Computed values

Formula & Space group & System & Functional & Remark & Result & measured \\
\hline
NiFe13 & No. 38 & - & PBEsol & doubtful & longest distance from Fe to its first shell of neighbours 2.496 Å & - \\
YAu2GaAl & P4/nmm & -0.8% biaxial strain in the (001) plane & PET-MAD-S 1.6 (machine-learned potential) & - & energy relative to the unstrained cell 0.848 meV/atom; mean in-plane stress, positive in tension -0.871 GPa & - \\
Hg3PbS4 & No. 215 & - & BLYP & doubtful & mean electronic relative permittivity 8.986; long-wavelength refractive index (mean over directions) 2.998 & - \\
KB2AsO6 & No. 148 & with the lattice vectors of KB2SbO6 & PBEsol & - & elastic constant C33 39.40 GPa; elastic constant C44 15.76 GPa; Poisson's ratio (Hill average) 0.171 & - \\
L21 Co2TiGe & - & - & r2SCAN+rVV10 & - & density of states within about 0.4 eV of the Fermi level 0.217 states/eV per atom; spin polarisation near the Fermi level 93.88 %; largest spin moment on one atom 1.182 μB & - \\
SnWCa4O8 & No. 123 & - & PBEsol & - & volume 13.3 Å³ per atom & - \\
HgSn4Se5 & No. 139 & - & PET-OMat-S (machine-learned potential) & without LO-TO splitting & highest zone-center phonon 123 cm⁻¹ & - \\
Ni2CaAs2 & No. 129 & - & HSE06 & - & calculated band gap 0.00 eV & Ni2CaAs2 (I4/mmm): band gap 0 eV (a metal, no gap) \\
ordered Ta0.5Nb0.5N & No. 164 & +1.5% biaxial strain parallel to (11-20) & AM05 & - & volume 10.9 Å³ per atom & - \\
AlB2P2Sb & No. 156 & - & PET-OMAD-S (machine-learned potential) & - & elastic constant C44 56.33 GPa; Poisson's ratio (Hill average) 0.255; Vickers hardness (empirical estimate) 9.279 GPa; longitudinal speed of sound in a polycrystal 6.930 km/s; transverse speed of sound in a polycrystal 3.972 km/s; elastic Debye temperature 515.9 K & - \\
TiRu2Al & P4/mmm & - & LAK & - & density of states within about 0.2 eV of the Fermi level 0.577 states/eV per atom; mean Fermi velocity 3.964 10⁵ m/s & - \\
AuPdTi & No. 107 & - & SevenNet-l3i5 (machine-learned potential) & - & elastic constant C44 47.47 GPa; Poisson's ratio (Hill average) 0.393 & - \\
Ca3Ga4Si2 & C2/m & +2% uniaxial strain along [100], other dimensions held & LDA & - & density of states within about 0.2 eV of the Fermi level 0.301 states/eV per atom & - \\
4H-Ge & - & +4.5% shear deformation between [0001] and [11-20] & PBEsol0 & - & calculated smallest direct gap 0.925 eV & - \\
VB2 & No. 166 & with the lattice vectors of CrB2 & SCAN & - & density of states within about 0.2 eV of the Fermi level 0.156 states/eV per atom & - \\
GaMoZr4 & No. 124 & - & r2SCAN+rVV10 & - & density of states within about 0.4 eV of the Fermi level 0.989 states/eV per atom & - \\
Sb3Ga2N5 & No. 119 & - & SevenNet-l3i5 (machine-learned potential) & - & formation energy 0.26 eV per atom & - \\
Sc2SiSe & R-3m & on the lattice of Sc2SiS & optB88-vdW & - & density of states within about 0.2 eV of the Fermi level 0.251 states/eV per atom; mean Fermi velocity 4.966 10⁵ m/s & - \\
TiSc2O & No. 194 & under biaxial strain of +2% in the (0001) plane, other dimensions fixed & r²SCAN & - & density of states within about 0.2 eV of the Fermi level 0.823 states/eV per atom; energy relative to the unstrained cell 10.69 meV/atom; mean in-plane stress, positive in tension 5.346 GPa & - \\
AgBi3O6 & P2/m & on the lattice of CuBi3O6 & HSE06 & - & calculated smallest direct gap 1.622 eV & - \\
Al4Cu2Rh & No. 12 & - & LDA & - & calculated band gap 0.00 eV & - \\
GeSe & No. 139 & - & r2SCAN+rVV10 & - & density 5.274 g/cm³; mean distance to the nearest neighbour 2.494 Å; lattice constant a 4.005 Å; lattice constant c 11.90 Å; mean distance from the Ge site to its 5 nearest neighbours 2.764 Å & GeSe (Pnma): density 5.6 g/cm³ \\
CsIBr2 & No. 194 & - & PBEsol & - & electron effective mass 0.98 electron masses & - \\
Hf3TiTe8 & C2/m & - & rev-vdW-DF2 & - & density of states within about 0.4 eV of the Fermi level 0.378 states/eV per atom & - \\
CoSrNaH6 & No. 216 & - & MACE-MPA-0 (machine-learned potential) & - & volume 10.7 Å³ per atom & - \\
AlIn2P2As & No. 156 & +0.8% biaxial strain parallel to (0001) & r2SCANh & - & calculated smallest direct gap 1.551 eV & - \\
CsBrF6 & No. 166 & - & PBE0 & - & calculated smallest direct gap 6.007 eV & - \\
Al8PAs4Sb3 & No. 160 & - & r²SCAN & - & formation energy -0.45 eV per atom & - \\
VNb2Ta2C5 & No. 160 & - & vdW-DF-C09 & - & density of states within about 0.2 eV of the Fermi level 0.390 states/eV per atom & - \\
Ir2Ta & No. 63 & - & TASK & - & density of states within about 0.2 eV of the Fermi level 0.502 states/eV per atom & - \\
Ni4Pd2FeMn & No. 25 & - & r²SCAN & - & volume 12.3 Å³ per atom & - \\
C22H24S2 & P-1 & - & HSE06+D3 & - & calculated band gap 3.54 eV & - \\